Crystal & Symmetry & Case & Method & Remark & Result & lab value \\
\hline
Mo₃S₅Te & - & isolated sheet, +2% biaxial strain in its plane & DFT (PBEsol) & doubtful & ionization potential 5.24 eV & - \\
GaIn₃Se₄ & I4̄2m & +0.5% biaxial strain in the (001) plane & vdW-DF2 & - & calculated band gap 0.00 eV & - \\
Zn₈S₅Se₃ & P3m1 & +2% biaxial strain in the (0001) plane, other dimensions held & PET-MAD-S 1.6 (machine-learned potential) & - & elastic strain energy 8.225 meV per atom; ⟨σ∥⟩ (tension positive) 3.046 GPa & - \\
CrZrHfN₃ & P3m1 & - & HSE06 hybrid DFT & - & highest spin magnetic moment among all atomic sites 2.478 μ_B & - \\
TaLi₂OF₅ & P3₁ & - & DFT (PBE) & - & V/N 11.3 Å³ per atom & - \\
BiSrSbO₆ & P312 & at 10 GPa & DFT (PBEsol) & - & V/N 13.8 Å³ per atom & - \\
YCrGe3 & P63/mmc & - & PET-OMat-S (machine-learned potential) & - & V/N 18.2 Å³ per atom & - \\
Mo4S7Se & Cm & +1.5% uniaxial strain along [010] & PET-MAD-S 1.6+D3(BJ) (machine-learned potential) & - & V/N 18.4 Å³ per atom & - \\
Zr₃SnSSe₇ & P3m1 & - & GLLB-SC & - & CBM effective mass 0.48 m₀ & - \\
AlAuAsI & R3m & - & SCAN & - & ΔHf -0.34 eV per atom & - \\
AlGaSb₂ & Cm & +0.8% uniaxial strain along [001] & DFT-LDA & - & largest Ga–ligand distance in the first coordination shell 2.640 Å; avg. transverse strain εT -0.235 % & - \\
WSnO₅ & Pm & - & DFT (PBE) & - & CBM effective mass 0.57 m₀ & - \\
Al3V3N8 & Pm & - & DFT (PBEsol) & doubtful & CBM effective mass 2.36 m₀ & - \\
Al₄Ti₈CN₃ & P3̄m1 & - & PET-OMat-S (machine-learned potential) & - & V/N 13.5 Å³ per atom & - \\
Co2FeSi & Fm-3m & - & r2SCAN meta-GGA & - & mean magnitude of the group velocity on the Fermi surface 8.949 10⁵ m/s; highest spin magnetic moment among all atomic sites 3.102 μ_B & ordered moment 2.6 μB (L2_1 full Heusler, for Fe, 300 K, XMCD at L2) \\
ScGe₂NbO₆ & Amm2 & -3% biaxial strain in the (001) plane & GW (G₀W₀@PBE) & - & calculated band gap 4.18 eV & - \\